Rb2SnBr3Cl (Immm) by r²SCAN+rVV10 => first-neighbor distance r(Sn–Cl) 2.73 Å, first-neighbor distance r(Sn–Br) 2.85 Å, first-neighbor distance r(Rb–Br) 3.34 Å
Nb2VRh (Ama2) by r2SCAN => ε′(633 nm) -7.8, imaginary part of the dielectric function at 633 nm 42
La6As3Te2Se (C2/m) by r²SCAN+rVV10 => DOS(E_F) 0.42 per eV per atom
Y2ScIr2 (P4/mbm) by r2SCAN => imaginary part of the interband dielectric function at 3 eV 15, imaginary part of the interband dielectric function at 5 eV 6.7
K3PuP2S8 (P21/c) by r²SCAN+rVV10 shifted to the HSE06 gap => long-wavelength index of refraction 2.02, ε_∞ 4.08, index of refraction at 589 nm 2.08, optical anisotropy Δn in the long-wavelength limit 0.047, birefringence at 589 nm 0.072, Abbe coefficient 19
Y3RhPd2In3 (P-62m) by r2SCAN => per-atom electron population of the occupied Y(4d) states 2.0, Y 4d-band center vs. E_F (occupied states) -2.29 eV, per-atom electron population of the occupied Rh(4d) states 8.5, Rh 4d-band center vs. E_F (occupied states) -2.21 eV, per-atom electron population of the occupied Pd(4d) states 9.3, Pd 4d-band center vs. E_F (occupied states) -3.39 eV
SrSnGe2S6 (C2/c), Mössbauer signal from 119Sn nuclei by r²SCAN+rVV10 => isomer shift at Sn nuclei (CaSnO3 or SnO2 standard) 3.83 mm/s, quadrupole splitting ΔE_Q of Sn -1.12 mm/s, zz component of the Sn electric-field-gradient tensor in its principal axis system 12.4 ×10²¹ V/m², asymmetry parameter of the electric field gradient at Sn 0.72
Ni8AlGe2 (C2/m) by r2SCAN => R(450 nm) 48 %, R(550 nm) 54 %, R(633 nm) 60 %, R(650 nm) 61 %
Ni20Zn3B6 (Fm-3m) by r2SCAN => volume 10 Å^3/atom [measured: volume = 10.14 Å³/atom (diffraction)]
DyAgTe2 (P-421m) by HSE06 (remark: 4f levels left out) => computed band gap 1.4 eV
ZnInMoF6 (P312) by r²SCAN+U => average spin moment m_s per Mo site including the moments it induces 3 Bohr magnetons
LiNpRh2 (P4/mmm) by r2SCAN => Bader partial charge averaged over Li sites 0.84 e, Bader partial charge averaged over Np sites 1.15 e, Bader partial charge averaged over Rh sites -1.00 e
Y2Ni3PdSi4 (P-4m2) by r2SCAN => zz component of the Y electric-field-gradient tensor in its principal axis system 2.64 ×10²¹ V/m², asymmetry parameter of the electric field gradient at Y 0.01, zz component of the Pd electric-field-gradient tensor in its principal axis system -0.60 ×10²¹ V/m², asymmetry parameter of the electric field gradient at Pd 0.00, absolute value of the nuclear quadrupole coupling constant of palladium 9.60 MHz, highest nuclear quadrupole resonance frequency of palladium 2.88 MHz
C13H15ClN2O (P21) by r²SCAN+rVV10 => energy above hull (E_hull) 192 meV atom⁻¹, E_coh per atom 4.80 eV/atom, calculated density 1.46 g/cm3
YRu2RhB (P4/mmm) by r2SCAN => ε′(633 nm) 4.9, imaginary part of the dielectric function at 633 nm 13
Sc3Au2Zn (P4/mmm) by r2SCAN => DOS(E_F) 0.62 per eV per atom
Fe4Pd5Pt (P4/mmm) by r2SCAN => 400–700 nm absorption cross section per volume of a sphere in water in the small-particle limit 15 μm²/μm³, 700–1350 nm absorption cross section per volume of a sphere in water in the small-particle limit 4.2 μm²/μm³
SrLaBr5 (P21/m) by r²SCAN+rVV10 => valence-band separation E_v1 − E_v2 0.14 eV
Nd2CuO4 (Cmce) by r2SCAN => K/μ 2.28, longitudinal elastic wave velocity (v_l) 5.53 km s⁻¹, transverse speed of sound 2.91 km s⁻¹, average sound speed v_avg 3.25 km s⁻¹, Debye temperature T_D 411 K, κ_ph,min 1.1 W m-1 K-1
Ba4IrI2Br (P2/m) by r²SCAN+rVV10 => imaginary part of the interband dielectric function at 0.5 eV 9.2, imaginary part of the interband dielectric function at 0.75 eV 5.1, imaginary part of the interband dielectric function at 1 eV 2.2, imaginary part of the interband dielectric function at 1.25 eV 1.6, imaginary part of the interband dielectric function at 1.5 eV 1.4, imaginary part of the interband dielectric function at 2 eV 2.2
Cs2Br3Cl6 (C2/c) by r²SCAN+rVV10 => E_form -0.9 eV/atom
C10H9F2N3O (P-1) by r²SCAN+rVV10 => average electron effective mass 5.70 m₀
LuNiGe3 (Cmmm) by r2SCAN => E_form -0.5 eV/atom
fluorite-type PtSn2 (Fm-3m) by r2SCAN => imaginary part of the interband dielectric function at 3 eV 14, imaginary part of the interband dielectric function at 5 eV 8.0